{"compound": "YInAl2O6", "space_group": "R32", "method": "SevenNet-0 (machine-learned potential)", "atomic volume [Å³/atom]": 10.4}
{"compound": "TiPtS4", "space_group": "P2/m", "method": "r2SCAN+D3(BJ)", "formation energy per atom [eV per atom]": -0.97}
{"compound": "Gd₂O₂Te", "space_group": "I4/mmm", "method": "DFT (r2SCAN)", "maximum local spin moment [Bohr magnetons]": 6.753}
{"compound": "Sc₄Se₃Te₃", "space_group": "C2/m", "method": "rev-vdW-DF2", "calculated electronic band gap [eV]": 0.43}
{"compound": "LiCo₂VO₆", "space_group": "C2/m", "method": "PBE+U", "unit cell dimension a [Å]": 4.899, "cell parameter along the b axis [Å]": 8.477, "c lattice constant [Å]": 5.210, "β (conventional cell) [deg]": 103.9}
{"compound": "Ga₂AlN₃", "space_group": "P3m1", "system": "pressure: 6 GPa", "method": "HSE06@PBE", "calculated smallest valence-to-conduction band gap at the same k-point [eV]": 3.922, "experiment": "Ga2AlN3 (alloy, P63mc): band gap 4.09 eV (film, photoluminescence peak)"}
{"compound": "tausonite (SrTiO₃)", "method": "PBEsol0", "calculated smallest valence-to-conduction band gap at the same k-point [eV]": 4.314, "experiment": "smallest direct gap 3.77 eV (cubic perovskite, single crystal, 300 K, spectroscopic ellipsometry)"}
{"compound": "NiCuAl₂", "space_group": "Cm", "system": "using the AgCuAl₂ cell parameters", "method": "DFT (PBE)", "average distance from each atom to its closest neighbor [Å]": 2.593, "avg. NN distance at the Ni site (12 neighbors) [Å]": 2.789}
{"compound": "Hf₂SnSiO₈", "space_group": "Pmmm", "method": "SevenNet-0 (machine-learned potential)", "lowest zone-center optical phonon frequency (negative if imaginary) [cm^-1]": -183.2}
{"compound": "LiNbO₃", "space_group": "P2₁/c", "method": "hybrid DFT (HSE06)", "calculated electronic band gap [eV]": 4.89, "experiment": "LiNbO3 (R3c): band gap 4.0 eV (approximate value)"}
{"compound": "BN", "space_group": "P6̄m2", "system": "(0001) plane strained biaxially by +4.5%", "method": "DFT (r2SCAN)", "remark": "doubtful", "hole effective mass mh* harmonically averaged over directions [m_e]": 1.019}
{"compound": "rock-salt ScN", "space_group": "Fm-3m", "system": "+1.5% biaxial strain in the (001) plane", "method": "DFT (PBE)", "D(E) averaged from about 0.2 eV below to about 0.2 eV above EF [states/eV per atom]": 0.019, "elastic strain energy [meV atom⁻¹]": 6.304, "⟨σ∥⟩ (tension positive) [GPa]": 5.676}
{"compound": "CsPbI₃", "space_group": "Amm2", "method": "SevenNet-0 (machine-learned potential)", "atomic volume [Å³/atom]": 51.2, "experiment": "CsPbI3 (Pnma): volume 44.39 Å³/atom (293 K, diffraction)"}
{"compound": "CeC₃O₆H₃", "space_group": "R3m", "system": "ε_biax = +2% in the (0001) plane, all other strains zero", "method": "DFT (PBEsol)", "average distance from each atom to its closest neighbor [Å]": 1.295, "shortest C–X distance (X in the first shell) [Å]": 1.114, "longest center-to-vertex distance in the C coordination polyhedron [Å]": 1.114}
{"compound": "W2Mo2SeTe7", "space_group": "Pm", "system": "-1.5% uniaxial strain along [010], other dimensions held", "method": "rev-vdW-DF2", "elastic strain energy [meV atom⁻¹]": 2.556, "axial stress under uniaxial loading (tensile positive) [GPa]": -2.164}
{"compound": "Cd₂Ti₂P₃Cl₃", "space_group": "C2/m", "system": "pressure: 3 GPa", "method": "PBEsol0", "calculated smallest valence-to-conduction band gap at the same k-point [eV]": 1.884}
{"compound": "Li₂Mg₂CO", "space_group": "R3m", "system": "pressure: 6 GPa", "method": "DFT (PBEsol)", "atomic volume [Å³/atom]": 10.6}
{"compound": "Mg2Br3F", "system": "sheet", "method": "rev-vdW-DF2", "electron effective mass m* [m_e]": 0.51}
{"compound": "theta-Al₂O₃", "space_group": "C2/m", "system": "(001) plane strained biaxially by -1.5%", "method": "rigid-ion Morse (force field)", "atomic volume [Å³/atom]": 8.8, "experiment": "unstrained Al2O3 (C2/m): volume 9.37 Å³/atom (diffraction)"}
{"compound": "NaLaZr2O6", "space_group": "P4/mmm", "method": "DFT (r2SCAN)", "calculated smallest valence-to-conduction band gap at the same k-point [eV]": 3.895}
{"compound": "GeAsSe", "system": "2D sheet, biaxially strained in plane by +3%", "method": "DFT (PBEsol)", "average distance from each atom to its closest neighbor [Å]": 2.413, "thickness excluding van der Waals radii [Å]": 3.358, "shortest Se–X distance (X in the first shell) [Å]": 2.382, "longest center-to-vertex distance in the Se coordination polyhedron [Å]": 2.399}
{"compound": "Rb₆BiAs", "space_group": "P4/mmm", "system": "pressure: 6 GPa", "method": "DFT (PBEsol)", "calculated electronic band gap [eV]": 0.78}
{"compound": "Pd₂PtNiGe₂", "space_group": "P6̄m2", "method": "DFT (r2SCAN)", "D(E) averaged from about 0.2 eV below to about 0.2 eV above EF [states/eV per atom]": 0.461}
{"compound": "Ni₄GeSi", "space_group": "Pmn2₁", "system": "ε = +2% along [010], all other strain components zero", "method": "DFT (PBE)", "D(E) averaged from about 0.4 eV below to about 0.4 eV above EF [states/eV per atom]": 0.438}